{"compound": "BaCu3InS4", "space_group": "Ama2, no. 40", "method": "DFT-HSE06", "calculated E_gap [eV]": 2.10, "observed": "band gap 2.02 eV (UV-vis diffuse reflectance)"}
{"compound": "MgPb2Zn3Te6", "space_group": "P3m1, no. 156", "method": "HSE12s", "calculated E_gap [eV]": 1.32}
{"compound": "ScAlSi2", "space_group": "P-3m1, no. 164", "system": "constrained to the YAlSi2 lattice", "method": "DFT-PBEsol", "calculated E_gap [eV]": 0.00}
{"compound": "silane", "space_group": "I-43m, no. 217", "system": "biaxially strained by -2.4% in the (111) plane", "method": "HSE06+D3", "calculated E_gap [eV]": 8.13}
{"compound": "Ge2SSe", "space_group": "Pmn21, no. 31", "method": "LDA (VWN)", "calculated E_gap [eV]": 0.91, "observed": "Ge2SSe (alloy, Pnma): band gap 1.28 eV (optical absorption)"}
{"compound": "Cu2CdGeSe2Te2", "space_group": "C2, no. 5", "system": "biaxially strained by -2.4% in the (010) plane", "method": "PBEsol+D3(BJ)", "calculated E_gap [eV]": 0.00}
{"compound": "Co2Mg3", "space_group": "P-3m1, no. 164", "system": "constrained to the Co2In3 lattice", "method": "WC", "calculated E_gap [eV]": 0.00}
{"compound": "MoRh", "space_group": "Pmma, no. 51", "method": "DFT-HSE06", "calculated E_gap [eV]": 0.00, "observed": "MoRh (phase not stated): band gap 0 eV (a metal, no gap)"}